{"formula": "rock-salt ZnO", "sg": "Fm-3m", "case": "-2% biaxial strain in the (110) plane", "experiment": "unstrained ZnO (P63mc): volume = 11.90 Å³/atom (293 K, diffraction)", "xc": "PBEsol", "atomic volume [Å³ per atom]": 9.5}
{"formula": "LN (LiNbO₃)", "sg": "R3̄c", "experiment": "volume = 10.29 Å³/atom (diffraction)", "xc": "MACE-MPA-0 (machine-learned potential)", "atomic volume [Å³ per atom]": 10.2}
{"formula": "L12 yttrium trialuminide", "xc": "PBEsol", "atomic volume [Å³ per atom]": 18.8}
{"formula": "Ca6PBiCl6", "sg": "P4/mmm", "xc": "PBE", "atomic volume [Å³ per atom]": 29.0}
{"formula": "tantalum(V) oxide (Ta₂O₅)", "sg": "Pbam", "experiment": "Ta2O5 (Pmmm): volume = 12.73 Å³/atom (diffraction)", "xc": "PBE", "atomic volume [Å³ per atom]": 18.0}
{"formula": "HfNb₃N₄", "sg": "Imm2", "case": "+1% biaxial strain parallel to (100)", "xc": "PET-OMat-S (machine-learned potential)", "atomic volume [Å³ per atom]": 11.2}
{"formula": "RbCu₄Te₃", "sg": "P4/mmm", "case": "+3% biaxial strain parallel to (001)", "xc": "r2SCAN", "atomic volume [Å³ per atom]": 24.4}
{"formula": "vacancy-ordered double perovskite potassium hexabromostannate(IV)", "sg": "Fm3̄m", "case": "+1.6% biaxial strain parallel to (001)", "xc": "SevenNet-0 (machine-learned potential)", "atomic volume [Å³ per atom]": 35.6}
{"formula": "A15 Nb₃Ir", "experiment": "volume = 16.92 Å³/atom (diffraction)", "xc": "PBEsol", "atomic volume [Å³ per atom]": 16.7}
{"formula": "Fe₃PtNi₄", "sg": "P4/mmm", "case": "uniaxially strained by +1% along [001]", "xc": "PBEsol", "atomic volume [Å³ per atom]": 11.4}
{"formula": "NiZnInSb", "sg": "P3m1", "case": "+1.5% biaxial strain parallel to (0001)", "xc": "SevenNet-l3i5 (machine-learned potential)", "atomic volume [Å³ per atom]": 20.3}
{"formula": "ordered Mg₀.₃₇₅Cd₀.₃₇₅Zn₀.₂₅S", "sg": "C2/m", "case": "at 1.5 GPa", "xc": "vdW-DF-cx", "atomic volume [Å³ per atom]": 18.0}
{"formula": "PtFe", "sg": "R3̄m", "experiment": "PtFe (P4/mmm): volume = 13.80 Å³/atom (diffraction)", "xc": "PBEsol", "atomic volume [Å³ per atom]": 13.5}
{"formula": "Ba₂Sc₂CoO₆", "sg": "Fmmm", "xc": "PBE+U", "atomic volume [Å³ per atom]": 16.1}
{"formula": "ZrVSiN", "sg": "R3m", "xc": "WC", "atomic volume [Å³ per atom]": 13.3}
{"formula": "ZnGe₃O₇", "sg": "C2", "xc": "PBEsol", "atomic volume [Å³ per atom]": 11.1}
{"formula": "ordered Hf₀.₅Zr₀.₅SiO₄", "sg": "Pmm2", "case": "at 7.5 GPa", "xc": "PBEsol", "atomic volume [Å³ per atom]": 9.6}
{"formula": "SnSi₂CGe₂", "sg": "P3m1", "case": "at 4 GPa", "xc": "LDA", "atomic volume [Å³ per atom]": 16.7}
{"formula": "RbLi₆BiO₆", "sg": "R3̄m", "xc": "MACE-MPA-0 (machine-learned potential)", "atomic volume [Å³ per atom]": 11.5}
{"formula": "ordered SnS₀.₅Se₀.₅", "sg": "Amm2", "xc": "LDA", "atomic volume [Å³ per atom]": 23.9}
{"formula": "lanthanum copper oxysulfide (LaCuOS)", "sg": "P4/nmm", "case": "-2% biaxial strain parallel to (001)", "experiment": "unstrained LaCuOS (P4/nmm): volume = 17.00 Å³/atom (diffraction)", "xc": "PBEsol", "atomic volume [Å³ per atom]": 15.9}
{"formula": "HfGe₃O₈", "sg": "P4̄2m", "xc": "PBEsol", "atomic volume [Å³ per atom]": 9.9}
{"formula": "gamma-molybdenum monocarbide", "xc": "PET-MAD-S 1.6 (machine-learned potential)", "atomic volume [Å³ per atom]": 10.4}
{"formula": "NaAgO", "sg": "P4/mmm", "experiment": "NaAgO (I-4m2): volume = 17.37 Å³/atom (diffraction)", "xc": "WC", "atomic volume [Å³ per atom]": 15.4}